Computed values

Q: What does DFT (PBEsol) give for Ni2AuGa in P4/mmm, tetragonal (-1.2% biaxial strain in the (001) plane) (remark: without LO-TO splitting)?
A: The top optical phonon is 246 cm-1.

Q: What does DFT (PBEsol) give for In2Al2NSb3 in Amm2, orthorhombic (remark: without LO-TO splitting)?
A: The top optical phonon is 883 cm-1.

Q: What does MACE-MPA-0 (machine-learned potential) give for CaFe2Al3 in P4/mmm, tetragonal (+2.25% shear strain between [110] and [001]) (remark: without LO-TO splitting)?
A: The top optical phonon is 281 cm-1.

Q: What does DFT (PBEsol) give for L12-ordered Ni3Co (+0.8% biaxial strain in the (001) plane) (remark: without LO-TO splitting)?
A: The top optical phonon is 289 cm-1.

Task: estimate the PET-OMat-S (machine-learned potential) result for hexagonal Pd2Ge (-2% biaxial strain in the (0001) plane) (remark: without LO-TO splitting).
Answer: top optical phonon 236 cm-1

Q: What does DFT (r2SCAN) give for nickel(II) stannate in R-3, rhombohedral (-2.25% uniaxial strain along [11-20]) (remark: without LO-TO splitting)?
A: The top optical phonon is 637 cm-1.

Task: estimate the hybrid DFT (HSE06) result for SrNiAuCd in R3m, rhombohedral (remark: without LO-TO splitting).
Answer: top optical phonon 180 cm-1

Task: estimate the DFT (PBEsol) result for Pt4NbW3 in I4/mmm, tetragonal (remark: without LO-TO splitting).
Answer: top optical phonon 213 cm-1

Task: estimate the DFT (PBEsol) result for Na2TaBiO6 in R3 (+0.8% biaxial strain in the (10-10) plane) (remark: without LO-TO splitting).
Answer: top optical phonon 792 cm-1

Task: estimate the DFT (r2SCAN) result for SrCaPt2Ga in Imm2, orthorhombic (remark: without LO-TO splitting).
Answer: top optical phonon 212 cm-1

Task: estimate the DFT (PBEsol) result for HfRu2B2 in I4/mmm, tetragonal (remark: without LO-TO splitting).
Answer: top optical phonon 549 cm-1

Task: estimate the DFT-LDA result for pyrite-type SiO2 in Pa-3 (remark: without LO-TO splitting).
Answer: top optical phonon 822 cm-1
Measurements on SiO2 (rutile (stishovite), P42/mnm) find a highest zone-centre phonon of 967 cm⁻¹ (Raman scattering).